Debye temperature: theory against experiment

antiperovskite Ni3ZnN. Calculations give 467 K with r2SCAN. Measurements give 336 K (calorimetric, specific heat).

ThIr2 (Fd-3m). Calculations give 272.9 K with PBEsol, 202.7 K with MACE-MPA-0 (machine-learned potential) and 263 K with r2SCAN. Measurements give 230 K (calorimetric, T³ term of the low-temperature heat capacity).

C40 VSi2. Calculations give 813.4 K with PBEsol, 792.5 K with PBE and 826 K with r2SCAN. Experiment gives 665 K (calorimetric, low-temperature specific heat), 660 K (calorimetric, low-temperature specific heat) and 560 K (calorimetric).

cubic Laves phase HfCo2. Calculations give 404.9 K with PBEsol, 380 K with r2SCAN and 340.6 K with PET-OMat-S (machine-learned potential). In the lab it is 368 K (from elastic constants).

EuBe13 (Fm-3c). Calculations give 941 K with r2SCAN. In the lab it is 835 K (roughly, from the low-temperature heat capacity, on a single crystal).

Ba5In4Bi5 (P4nc). Calculations give 139 K with r2SCAN+rVV10. Measurements give 134 K (tetragonal, noncentrosymmetric, single crystal, calorimetric, specific heat).

LiC6 (P6/mmm). Calculations give 1214 K with r2SCAN. Experiment gives 710 K (calorimetric, low-temperature specific heat).

sillimanite (Al2SiO5). Calculations give 812 K with r2SCAN, from the elastic constants and 819 K with r2SCAN. Measurements give 809 K (single crystal, from elastic constants, mean sound speed from measured single-crystal elastic constants).